| crystal | symmetry | case | functional | remark | result | lab value |
|---|---|---|---|---|---|---|
| orthorhombic NiPdSi2 | Pmc2_1 | - | DFT (LDA) | - | average volume per atom 13.0 A^3/atom | - |
| orthorhombic Cd2SeSO8 | Amm2 | biaxially strained by -1.6% in the (001) plane | DFT (PBE) | - | CBM effective mass 0.41 m_e | - |
| tetragonal Ru3PtNiSi5 | P4mm | - | DFT (PBE) | - | mean density of states in a window of roughly ±0.2 eV centred on E_F 0.253 states/eV per atom | - |
| orthorhombic Pb3Si5 | Pmm2 | biaxially strained by +2% in the (001) plane | DFT (r2SCAN) | - | average volume per atom 27.4 A^3/atom | - |
| α-MnO2 | - | spin-unpolarized | revPBE | doubtful: it includes the strain energy of another functional's geometry | total energy relative to the ferromagnetically initialized calculation 905.4 meV per Mn atom | - |
| tetragonal LiBSiS4 | I-4 | - | DFT (r2SCAN) | - | average volume per atom 18.3 A^3/atom | - |
| rock-salt SrS | Fm-3m | biaxially strained by +3.6% in the (110) plane | DFT (PBEsol) | - | average volume per atom 28.0 A^3/atom | unstrained SrS (Fm-3m): volume = 27.27 Å³/atom (diffraction) |
| cubic Li3Cd | Fm-3m | - | SCAN | - | average volume per atom 18.0 A^3/atom | - |
| trigonal TaMoSe2Te2 | P3m1 | biaxially strained by +2.4% in the (0001) plane | rev-vdW-DF2 | - | mean density of states in a window of roughly ±0.2 eV centred on E_F 0.529 states/eV per atom; E(ε) − E(0) 13.35 meV/atom; average in-plane normal stress (+ tensile, − compressive) 3.710 GPa | - |
| rhombohedral LaFeO3 | R-3c | - | DFT (PBEsol) | - | magnetic moment 0.00 μB per atom | LaFeO3 (orthorhombic perovskite, Pnma): saturation moment per atom = 0.0088 μB (single crystal, in a saturating field, weak ferromagnetic moment of canted antiferromagnet, bulk) |
| cubic KSn2 | Fd-3m | - | SevenNet-0 (machine-learned potential) | - | v_L (polycrystal) 3.112 km s⁻¹; v_t (polycrystal) 1.526 km s⁻¹; Debye temperature derived from elastic moduli 159.7 K | - |
| clinoenstatite-type MgGeO3 | - | +3.6% axial strain in the [001] direction | DFT (PBE) | - | harmonic mean of the directional hole effective masses 2.110 m_e | - |
| monoclinic Zr3Ge3N8 | C2 | - | DFT (LDA) | - | calculated bandgap 1.50 eV | - |
| PbSnTi2O6 | P4/mmm | on the lattice of PbSnHf2O6 | DFT (LDA) | - | calculated bandgap 1.39 eV | - |
| rhombohedral Ti4VN5 | R-3m | biaxially strained by +1.5% in the (11-20) plane | GFN1-xTB (tight binding) | - | average volume per atom 8.8 A^3/atom | - |
| monoclinic Sc5In2N7 | C2/m | - | PET-OMAD-S (machine-learned potential) | - | formation energy per atom -1.42 eV atom⁻¹ | - |
| monoclinic Al2TaNbO8 | C2 | - | DFT (PBEsol) | - | average volume per atom 9.4 A^3/atom | - |
| MgCu2SiSe4 | Pmn21 | -3% uniaxial strain along [100] | DFT (PBEsol) | - | calculated bandgap 0.86 eV | - |
| magnetite (Fe3O4) | Fd-3m | at 4 GPa | PET-OMat-S (machine-learned potential) | - | average volume per atom 10.3 A^3/atom | Fe3O4 (Fd-3m) at ambient pressure: volume = 10.57 Å³/atom (diffraction) |
| trigonal MoZrCrN3 | P3m1 | - | hybrid DFT (HSE06) | not the ground state | magnetic moment 0.00 μB per atom | - |
| CoB | Pnma | - | DFT (PBE) | doubtful | mean density of states in a window of roughly ±0.2 eV centred on E_F 0.173 states/eV per atom | - |
| tetragonal InPS4 | I-4 | biaxially strained by -1.5% in the (100) plane | DFT (r2SCAN) | - | E(ε) − E(0) 1.751 meV/atom; average in-plane normal stress (+ tensile, − compressive) -0.757 GPa | - |
| triclinic SnGeSi4 | P-1 | -1% axial strain in the [010] direction | GFN1-xTB (tight binding) | - | E(ε) − E(0) 0.791 meV/atom; uniaxial stress (tension positive) -1.055 GPa | - |
| monoclinic TaPtSe4 | P2/m | - | PBE+D3(BJ) | - | mean density of states in a window of roughly ±0.2 eV centred on E_F 0.564 states/eV per atom | - |
| trigonal AlBN2 | P3m1 | under an applied pressure of 5 GPa | GW (G0W0@PBE) | - | calculated bandgap 5.38 eV | - |
| rhombohedral InGaN2 | R-3m | - | DFT (PBEsol) | - | average volume per atom 11.0 A^3/atom | - |
| orthorhombic Ta2O5 | Pmm2 | biaxially strained by +1% in the (001) plane | DFT (PBE) | - | E(ε) − E(0) 2.579 meV/atom; average in-plane normal stress (+ tensile, − compressive) 3.601 GPa | - |
| Na6PBi | P-6m2 | - | PET-MAD-S 1.6 (machine-learned potential) | - | formation energy per atom -0.46 eV atom⁻¹ | - |
| tetragonal Hf2WMoN4 | P4mm | - | DFT (PBE) | - | average volume per atom 10.9 A^3/atom | - |
| tetragonal BaMn2As2 | I4/mmm | biaxially strained by +1% in the (001) plane | LAK | - | calculated direct gap E_g,dir 0.611 eV | - |
| monoclinic KNaH2Te2 | Pm | - | GLLB-SC | - | harmonic mean of the directional hole effective masses 0.833 m_e | - |
| cubic W4GeC3 | P-43m | - | DFT (PBE) | doubtful: it includes the strain energy of another functional's geometry | formation energy per atom 0.49 eV atom⁻¹ | - |